First-principles data

Crystal & Space group & System & experiment & Functional & Remark & Result \\
\hline
CoNi2Ga & P4/mmm & - & - & LDA & - & B$_0$ 225 GPa \\
CsRb$_3$Ir$_2$Sb$_4$ & Amm2 & - & - & r²SCAN & - & theoretical E$_g$ 0.15 eV \\
C18H12P4 & P-1 & at 1 GPa & - & r2SCAN+D3(BJ) & - & electron effective mass 0.68 mₑ \\
BeFe$_2$Si & Fm$\bar{3}$m & cell parameters taken from CoFe$_2$Si & - & PBEsol+SOC & - & theoretical E$_g$ 0.00 eV \\
PdCo$_2$PtSn$_2$ & P3m1 & - & - & r2SCAN+rVV10 & - & formation energy from the elements -0.09 eV per atom \\
Ti$_2$Au$_4$Cd$_3$ & P$\bar{3}$m1 & - & - & GGA-PBEsol & - & elastic modulus C$_{33}$ 201.9 GPa; elastic modulus C$_{44}$ 29.14 GPa; isotropic Poisson ratio (VRH) 0.391; longitudinal sound velocity v$_l$ (polycrystalline) 3.652 km/s; shear sound speed (polycrystalline) 1.544 km/s; elastic-constant Debye temperature T$_D$ 199.8 K \\
C10H16N4O4 & P21/c & at 1 GPa & - & HSE06+D3(BJ) & - & theoretical E$_g$ 4.80 eV \\
Y2SeH4 & R-3m & - & - & MACE-MPA-0 (machine-learned potential) & - & wavenumber of the lowest-lying optical phonon at the Brillouin zone centre (negative if imaginary) 102.6 1/cm \\
Sr$_4$GeSeBr$_2$ & P2/m & - & - & r²SCAN & - & atomic volume 33.8 Å³/atom \\
Mg$_2$Y$_3$In & P$\bar{3}$m1 & - & - & vdW-DF-cx & - & atomic volume 26.3 Å³/atom \\
SiO$_2$ & P6$_3$22 & - & SiO2 (P3121): volume = 12.62 Å³/atom (diffraction) & Vashishta (force field) & - & atomic volume 15.1 Å³/atom \\
W2TiSe6 & P-6m2 & - & - & GGA-PBEsol & doubtful: it includes the strain energy of another functional's geometry & formation energy from the elements -0.68 eV per atom \\
Mg$_4$Sn$_3$GeAs$_8$ & P1 & - & - & PET-MAD-S 1.6 (machine-learned potential) & - & atomic volume 27.1 Å³/atom \\
ZrMoVN$_3$ & Imm2 & - & - & GGA-PBEsol & - & N(E) within ~0.2 eV of E$_F$ 0.616 states/eV per atom \\
Pb$_3$HgSSe$_3$ & Pm & - & - & LDA & doubtful: it includes the strain energy of another functional's geometry & formation energy from the elements -0.29 eV per atom \\
BiSbS$_4$ & P$\bar{1}$ & - & - & rev-vdW-DF2 & - & theoretical E$_g$ 0.77 eV \\
CdBe$_3$S$_3$Te & R3m & - & - & PET-OMat-S (machine-learned potential) & - & wavenumber of the lowest-lying optical phonon at the Brillouin zone centre (negative if imaginary) 81.37 1/cm \\
CdTeO$_4$ & Pmn2$_1$ & - & - & GGA-PBEsol & doubtful & harmonic mean of the directional hole effective masses 2.119 mₑ \\
ZrTe & Fm$\bar{3}$m & - & - & HSE & - & formation energy from the elements -0.59 eV per atom \\
C$_6$H$_2$B$_2$Cl$_2$Se$_4$ & P$\bar{1}$ & pressure: 2 GPa & - & HSE06+D3 & - & theoretical min. direct gap 3.781 eV \\
Ti$_8$Fe$_2$InGa$_5$ & I4/mmm & - & - & GGA-PBEsol & - & atomic volume 14.9 Å³/atom \\
C$_3$NH$_5$Cl & - & 2D sheet & - & SCAN & - & valence band maximum below the vacuum level 7.04 eV \\
V$_{15}$Ta & Cmmm & - & - & PET-OMat-S (machine-learned potential) & - & wavenumber of the lowest-lying optical phonon at the Brillouin zone centre (negative if imaginary) 77.59 1/cm \\
Ir$_3$Si & Fm$\bar{3}$m & - & - & GGA-PBEsol & without LO-TO splitting & maximum zone-center phonon frequency (no LO-TO splitting) 175 1/cm \\
Ca2Cu2ZnO2S2 & I4/mmm & - & - & MACE-MPA-0 (machine-learned potential) & - & Voigt–Reuss–Hill shear modulus 42.46 GPa; Young's modulus (Voigt–Reuss–Hill average) 108.7 GPa; elastic modulus C$_{11}$ 172.4 GPa; elastic modulus C$_{12}$ 79.03 GPa; elastic modulus C$_{13}$ 40.60 GPa; elastic modulus C$_{33}$ 107.9 GPa \\
Zr$_2$Si & I4/mcm & - & volume = 19.39 Å³/atom (diffraction) & rMS-RPBEl & - & atomic volume 19.4 Å³/atom \\
Sn$_3$P$_2$Se$_6$ & P$\bar{3}$ & - & - & HSE & - & theoretical E$_g$ 0.37 eV \\
Mg$_5$SnS$_5$Se & Pm & - & - & PET-OMat-S (machine-learned potential) & - & atomic volume 19.6 Å³/atom \\
Cu$_2$Al$_5$ & I4/mmm & (100) in-plane biaxial strain of -2.25% & - & GGA-PBEsol & - & N(E) within ~0.2 eV of E$_F$ 0.355 states/eV per atom; E$_{strained}$ − E$_{unstrained}$ 5.526 meV atom⁻¹; mean in-plane normal stress in the tension-positive convention -2.277 GPa \\
alpha-Sr2VO4 & I4/mmm & -0.75% biaxial strain in the (001) plane & unstrained Sr2VO4 (I4/mmm): volume = 13.22 Å³/atom (diffraction) & GGA-PBEsol & - & atomic volume 12.8 Å³/atom \\
Pb$_2$Sn$_2$STe$_3$ & P4/mmm & - & - & SCAN & - & atomic volume 31.3 Å³/atom \\
ZrVSb & I4/mmm & - & - & GGA-PBEsol & - & B$_0$ 138 GPa \\